Simulation summary

r2SCAN gives HfTiPd₂ [P4/mmm] a computed Eg of 0.00 eV. HSE06 gives Ge3Si2O(PO4)6 [P-31c] a computed Eg of 6.62 eV. r2SCAN gives hcp Ir a computed Eg of 0.00 eV. Experiment gives Ir (Fm-3m) a band gap of 0 eV (a metal, no gap). r2SCAN gives BaMgZnGa [R3m] a computed Eg of 0.00 eV. HSE06 predicts that La₂CePuN₄ [P2/m] has a computed Eg of 0.00 eV. HSE06 gives MgCr₂Te₄ [Fd3̄m] a computed Eg of 0.62 eV. r2SCAN gives ScFeNiGe₂ [I4̄m2] a computed Eg of 0.00 eV. HSE06 predicts that Ag₂Cl₂F [Cc] has a computed Eg of 0.00 eV. HSE06 gives K₂Ni(C₄O₂S₂)₂·2H₂O [P2₁/c] a computed Eg of 2.64 eV. r2SCAN+U predicts that KCr₂ThO₈ [C2] has a computed Eg of 0.00 eV. HSE06 predicts that SiI2Br [C2/m] has a computed Eg of 3.98 eV. r2SCAN+rVV10 gives W₂MoTe₄S₂ [P3m1] a computed Eg of 0.00 eV.